Cs2Au2Br5Cl (Fmm2), +1.5% biaxial strain in the (001) plane; HSE06@PBE; computed minimum direct energy gap 1.465 eV
ordered WS0.5Se1.5 (#156); vdW-DF-C09 (remark: doubtful: it includes the strain energy of another functional's geometry); formation enthalpy -0.64 eV/atom
α-SnSe, +1.2% shear strain between [001] and [100]; HSE06@PBE (remark: doubtful: the step to a band edge, which was taken from another method's bands, may not hold here); computed minimum direct energy gap 1.370 eV; vs experiment: unstrained SnSe (orthorhombic (GeS-type, Pnma)): smallest direct gap = 1.07 eV (single crystal, 20 K, photoreflectance)
Mg2SnZrS2O4 (#87); DFT-PBE (remark: doubtful: it includes the strain energy of another functional's geometry); formation enthalpy -1.59 eV/atom